In the lab, SiC (zinc-blende (B3, 3C), F-43m) shows a bulk modulus of 221 GPa (powder, 300 K, in situ synchrotron XRD). When carborundum in P6cc, no. 184 is calculated with r²SCAN, the bulk modulus B_0 is 174 GPa. When SrMgNiH4 in P213 is calculated with r²SCAN, the bulk modulus B_0 is 52 GPa.